Simulation summary

Calculations on a neutral Nb vacancy in NbWS4 (P-6m2) (24-atom cell, from the pure elements) with PBE+D3(BJ) yield a formation energy E_f of 5.74 eV.
With PBE, we obtain for P_{Ge} in Si2CGe (#115) (1 in 8) a unit cell dimension a of 3.473 Å, a length of lattice vector c of 5.074 Å, a doped-site bond distance d_avg, averaged over the 4 nearest neighbours of 2.281 Å and a relative change in mean atomic volume of -0.809 %.
With PBEsol, we obtain for the (0001) surface of Ga2Se3 (P6122) (6.4 Å film) an E_vac − E_CBM of 3.98 eV.
With r2SCAN, we obtain for a two-dimensional structure of InTe an E_vac − E_CBM of 3.77 eV.
Calculations on the (110) surface of C (Fd-3m) (13.8 Å film, hydrogen-capped) with HSE06@PBE yield an E_vac − E_CBM of 0.81 eV.
Calculations on Hf_{Nb} (site 1 of 2) in TiNb2N3 (#63) (12.5% Hf) with r2SCAN yield a unit cell dimension a of 2.976 Å, a lattice constant b of 15.44 Å, a length of lattice vector c of 5.416 Å, a doped-site bond distance d_avg, averaged over the 6 nearest neighbours of 2.215 Å and a relative change in mean atomic volume of 0.806 %.
With HSE06, we obtain for TaVO5 (#11) a calculated E_g^dir of 3.263 eV.
With optB86b-vdW, we obtain for a sheet of MoSeS (C2/m) (1 layer) (remark: doubtful: it includes the strain energy of another functional's geometry) a formation energy per atom of -0.80 eV/atom.
With PBEsol, we obtain for a slab model of the (11-20) surface of ordered Sc0.5In0.5N (about 7 Å thick, with Al for the outermost Sc) an E_vac − E_CBM of 4.22 eV.
Calculations on the (010) face of ordered Zr0.5Ti0.5Si (#26) (15.4 Å film) with PW91 (remark: doubtful: it includes the strain energy of another functional's geometry) yield a surface energy σ of 2.22 J m-2.
Calculations on the (001) surface of Tc (Fm-3m) (7.7 Å film) with LDA yield a density of states within about 0.2 eV of the Fermi energy of 1.279 states/eV per atom.
With PBEsol, we obtain for the (100) face of MgCd2S3 (#31) (8.2 Å film) an IP of 6.17 eV.
With LDA, we obtain for Ta substituting for Zr in ZrNbO4 (P-4m2) (1 in 4) a density of states within about 0.4 eV of the Fermi energy of 0.641 states/eV per atom.
Calculations on the (010) face of K2Au2GeSe4 (#70) (14.0 Å film) with WC yield an IP of 5.01 eV.
With LDA, we obtain for a slab model of the (0001) surface of CoCu2 (about 13 Å thick ({111} on the underlying cubic axes), with Ag for the outermost Cu) a density of states within about 0.2 eV of the Fermi energy of 0.907 states/eV per atom, a spin polarisation near the Fermi level of -63.63 % and a maximum site-projected spin moment of 1.615 μB.
Calculations on Hf2Sn2Se3S5 (Cm) with PBE+D3(BJ) yield an avg. distance from S to its 3 NNs of 2.567 Å and an avg. distance from Se to its 3 NNs of 2.687 Å.
With r2SCAN+rVV10, we obtain for a neutral S vacancy (site 1 of 2) in Ge4S2SeTe (Pm) (32-atom cell, from the pure elements) (remark: doubtful: it includes the strain energy of another functional's geometry) a formation energy E_f of 2.77 eV.
With PBEsol, we obtain for Ru3Pt (#44) a formation energy per atom of 0.05 eV/atom.
Calculations on α-Rh2As with r2SCAN yield a density of states within about 0.4 eV of the Fermi energy of 0.361 states/eV per atom.
With r2SCAN+D3(BJ)-ATM, we obtain for LaTe (#139) a V/N of 33.8 Å3/atom. Experimentally, LaTe (Fm-3m) has a volume of 33.11 Å³/atom (diffraction).
Calculations on CuPtAl6 (P4/mmm) with r2SCAN yield a density of states within about 0.4 eV of the Fermi energy of 0.348 states/eV per atom.
Calculations on ordered In0.5Ga0.5Se (#160) with MACE-MPA-0+D3(BJ) (machine-learned potential) yield a V/N of 27.1 Å3/atom.
With LDA, we obtain for the (100) surface of Au3In (Pmmn) (9.4 Å film) a density of states within about 0.2 eV of the Fermi energy of 0.408 states/eV per atom.
Calculations on the (100) face of C54 TiSi2 (#70) (4.8 Å film) with r2SCAN yield an electron work function of 3.90 eV. In the lab, TiSi2 (Fddd) shows a work function of 3.95 eV.